Calculated properties

cubic Pt2MnGa (Fm-3m, no. 225), in the Co2MnGa lattice
functional: PBE
net magnetization: 0.91 Bohr magnetons per atom

2H-barium cobaltate (P63/mmc, no. 194), (0001) biaxial strain, ε = +2%
functional: PBEsol
net magnetization: 0.20 Bohr magnetons per atom

rhombohedral BaCo2Cr2O8 (R-3, no. 148)
functional: PBE+U
net magnetization: 0.31 Bohr magnetons per atom

VCuI2F (C2/m), at 1.5 GPa
functional: HSE03
net magnetization: 0.00 Bohr magnetons per atom

hexagonal NiPt (P-6m2, no. 187)
functional: PBE
net magnetization: 0.54 Bohr magnetons per atom
lab value: Ni0.5Pt0.5 (alloy, Fm-3m): saturation moment per atom = 0.22 μB (average moment per atom)

cubic manganese diselenide (Fd-3m, no. 227)
functional: PBE
net magnetization: 0.97 Bohr magnetons per atom
lab value: MnSe2 (P-3m1): saturation moment per atom = 1.3 μB (monolayer, film, approximate, MBE-grown on GaSe-seeded GaAs)

tetragonal NiGa2Se4 (I-42m, no. 121), +1% (001) biaxial strain, out-of-plane dimension fixed
functional: PBE
net magnetization: 0.28 Bohr magnetons per atom

rhombohedral HfCrNO (R3m, no. 160)
functional: rSCAN
net magnetization: 0.25 Bohr magnetons per atom